## rhombohedral LaGaO₃ (R3̄c, #167), P = 5 GPa
hybrid DFT (HSE06) results
computed minimum direct band gap: 5.952 eV
lab value: LaGaO3 (orthorhombic perovskite, Pnma) at ambient pressure: band gap 4.4 eV

## In2Al4P3As3 (P3m1), +2% biaxial strain in the (0001) plane, other dimensions held
PBE0 results
computed minimum direct band gap: 2.271 eV

## Cu₂GeSSe₂ (Cmc2₁, #36), +2.4% equibiaxial strain in (010), other strain components zero
DFT (PBEsol) results
remark: doubtful: the gap is so narrow that the bands may be crossed or inverted
computed minimum direct band gap: 0.028 eV

## TiNH (F4̄3m, #216), [001]–[110] shear strain: +4.5%
hybrid DFT (HSE06) results
computed minimum direct band gap: 1.577 eV
strain energy E_s: 1.113 meV atom⁻¹
τ_shear: 1.721 GPa

## MgB₂C₂ (Pnnm, #58), [010]–[001] shear strain: +5.4%
SCAN0 results
computed minimum direct band gap: 3.482 eV

## hexagonal perovskite BaNiO₃, ε_biax = +1.5% in the (101̄0) plane
hybrid DFT (HSE06) results
computed minimum direct band gap: 3.194 eV

## PbCl4 (C2/c), at 4.5 GPa
DD-r²SCANH results
computed minimum direct band gap: 3.203 eV

## Li₄BaSb₂ (R3̄m, #166)
hybrid DFT (HSE06) results
computed minimum direct band gap: 1.678 eV

## AgGaGeSe4 (I-4), +1.2% uniaxial strain along [100]
r²SCAN+D3(BJ)-ATM results
computed minimum direct band gap: 1.698 eV
lab value: unstrained Ag0.5Ga0.5Ge0.5Se2 (alloy, I-42d): band gap 2.01 eV (UV-Vis diffuse reflectance)

## Y₃Sc₂InN₆ (P4/mmm, #123)
hybrid DFT (HSE06) results
computed minimum direct band gap: 1.222 eV

## TlCdRhBr₆ (P312, #149)
r²SCANh results
computed minimum direct band gap: 2.665 eV

## Ag₃AuS₂ (R3̄m, #166)
HSEsol results
computed minimum direct band gap: 2.639 eV

## ordered Si₀.₅Sn₀.₅ (Pmma, #51), ε_biax = +1.2% in the (001) plane
hybrid DFT (HSE06) results
computed minimum direct band gap: 0.249 eV
strain energy E_s: 2.775 meV atom⁻¹
average in-plane stress (tensile positive): 1.362 GPa

## MgTl₂SiSe₄ (I4̄2m, #121), at the lattice parameters of MgTl₂SiTe₄
DFT (PBEsol) results
computed minimum direct band gap: 0.900 eV

## ordered Hg₀.₅Zn₀.₅Te (P4̄m2, #115), ε_biax = +1.5% in the (001) plane
hybrid DFT (HSE06) results
computed minimum direct band gap: 0.895 eV

## SnPbSi2O8 (Cmmm), on the lattice of SnGeSi2O8
hybrid DFT (HSE06) results
computed minimum direct band gap: 4.163 eV